* CoNiCuAl2 [P3m1], strained +4.5% in shear between [0001] and [1-100]: PBEsol (remark: without LO-TO splitting) highest-frequency Γ mode without LO–TO splitting 414 1/cm
* LiNbO3-type MgTiO3, under uniaxial strain of -1.5% in the [0001] direction: PBEsol (remark: without LO-TO splitting) highest-frequency Γ mode without LO–TO splitting 784 1/cm [measured: unstrained MgTiO3 (R-3): highest zone-centre phonon = 714 cm⁻¹ (powder, 293 K, Raman spectroscopy)]